DFT results

According to r2SCAN, AlCu3La3 [Cmcm] has an Al 3p orbital occupancy per atom of 2.5 and a centre of gravity of the occupied Al 3p states with respect to the Fermi energy of -1.85 eV.
At the r2SCAN+rVV10 level, K2CeScTe4 [P2/m] shows a VBM-referenced center of mass of the occupied Sc 3d partial DOS of -2.45 eV, a Te 5s orbital occupancy per atom of 1.7, a VBM-referenced center of mass of the occupied Te 5s partial DOS of -10.75 eV, a Te 5p orbital occupancy per atom of 4.8 and a VBM-referenced center of mass of the occupied Te 5p partial DOS of -2.34 eV.
According to r2SCAN, CoFe3 [P4/nmm] has a width of the hyperbolic region of 0.00 eV and an average interband contribution to Im(ε) in the 800–2500 nm range of 21.
At the r2SCAN+U level, CrCuFeO4 [P4_122] shows an avg. Bader charge (Cu) of 1.21 e, an avg. Bader charge (Fe) of 1.91 e, an avg. Bader charge (Cr) of 1.86 e and an avg. Bader charge (O) of -1.24 e.
According to r2SCAN, NiRh2 [Immm] has a volume of 12.8 A^3/atom.
According to r2SCAN, AlBiHf2Ni2 [I-42d] has a volume of 18.5 A^3/atom.
According to r2SCAN, NTa3Zn2 [P4_132] has an avg. Bader charge (Ta) of 0.90 e, an avg. Bader charge (Zn) of -0.43 e and an avg. Bader charge (N) of -1.84 e.
According to HSE06, RbCuHfSe3 [P21/m] has a calculated bandgap energy of 1.10 eV. In the lab, RbCuHfSe3 (Cmcm) shows a band gap of 1.2 eV (powder, diffuse reflectance).
According to r2SCAN, Ba2Pt4ScSn3 [P-4m2] has a formation energy of -0.92 eV atom⁻¹.
According to r2SCAN+rVV10, AgErTe2 [P-42_1m] has a Pugh's ductility index (B/G) of 2.03, a longitudinal sound velocity of 3.27 km/s, a shear-wave speed cs of 1.78 km/s, an average speed of sound of 1.99 km/s, a Debye temp. of 194 K and a κ_min of 0.41 W/mK.
According to r2SCAN+rVV10, BaSrPd [P3m1] has an EFG Vzz (Ba) of -2.28 ×10²¹ V/m², an EFG asymmetry parameter η at the Ba site of 0.00, a Ba quadrupolar coupling magnitude of 13.0 MHz, a highest nuclear quadrupole resonance frequency of barium of 6.51 MHz, an EFG Vzz (Sr) of 0.65 ×10²¹ V/m² and an EFG asymmetry parameter η at the Sr site of 0.00.
According to r2SCAN, Hf2TaNi [P4/mmm] has a reflectivity (450 nm) of 53 %, a reflectivity (550 nm) of 64 %, a reflectivity (633 nm) of 67 % and a reflectivity (650 nm) of 67 %.
At the r2SCAN+rVV10 level, AuLa5S4 [C2/m] shows an unscreened Drude plasma energy of 2.48 eV, an unscreened plasma energy (minimum over polarisation directions) of 1.93 eV, a lowest plasmon energy ħω_pl of 11.90 eV, a localised surface plasmon Q factor (−ε1/ε2) for 633 nm light of 0.88, a solar absorptance of an opaque sample of 48 % and a light transmittance τv of a 10 nm layer of 71 %.
At the r2SCAN level, AgPdTe [P4/nmm] shows a reflectivity (450 nm) of 46 %, a reflectivity (550 nm) of 30 %, a reflectivity (633 nm) of 19 % and a reflectivity (650 nm) of 17 %.
According to r2SCAN, Ti2Mn2Rh2GaAl [P-4m2] has an AFM–PM transition temperature TN of 435 K, a mean-field critical temperature of 567 K, an asymptotic Curie temperature of -698 K, a bandwidth of the spin-wave dispersion of 100 meV and a maximum spin-wave velocity of 41 km/s.
At the r2SCAN level, Au6Pd2Sn [P4_2/mnm] shows a density of states at the Fermi energy of 0.35 per eV per atom.
At the r2SCAN+rVV10 shifted to the HSE06 gap level, CsI6PbY [P312] shows a refractive index n (λ → ∞) of 2.01, a high-frequency dielectric constant ε∞ of 4.03, a refractive index n (λ = 589 nm) of 2.11, a birefringence Δn at long wavelengths of 0.040, a birefringence at 589 nm of 0.058 and a V-number of 14.
At the r2SCAN+rVV10 level, La3OSn [Cmmm] shows an interband part of Im ε(ω) at a photon energy of 3 eV of 10 and an interband part of Im ε(ω) at a photon energy of 5 eV of 6.5.
At the r2SCAN level, GeLaNi2Sn [P4/nmm] shows a free-carrier plasma frequency of 4.18 eV, an rms Fermi velocity ⟨v_F²⟩^(1/2) of 4.46 ×10⁵ m/s, a ρ·λ of 13.2 ×10⁻¹⁶ Ω m², a lowest free-carrier plasma energy of 3.29 eV, a Drude plasma energy (maximum over directions) of 4.56 eV and a ρλ product along the best axis of 11.1 ×10⁻¹⁶ Ω m².
At the r2SCAN level, SrIn2Sn2 [I4/mmm] shows a nearest-neighbour In–Sn distance of 3.05 angstrom and a nearest-neighbour Sr–Sn distance of 3.66 angstrom.
At the r2SCAN level, Ni2S6Ta9 [P-62m] shows an optical absorption per unit volume of a small spherical particle in water between 400 and 700 nm of 14 μm²/μm³ and an optical absorption per unit volume of a small spherical particle in water between 700 and 1350 nm of 4.3 μm²/μm³.
At the r2SCAN+rVV10 level, AsTe5Y5 [C2/m] shows a compression modulus of 56 GPa.
At the r2SCAN level, holmium(III) sulfide (Ho2S3) [Pnma] shows a ΔE(VB1–VB2) of 0.23 eV.
According to r2SCAN+U shifted to the HSE06 gap, F6NiPdRb [C2] has a refractive index n (λ → ∞) of 1.55, a high-frequency dielectric constant ε∞ of 2.40, a refractive index n (λ = 589 nm) of 1.58, a birefringence Δn at long wavelengths of 0.082, a birefringence at 589 nm of 0.096 and a V-number of 19.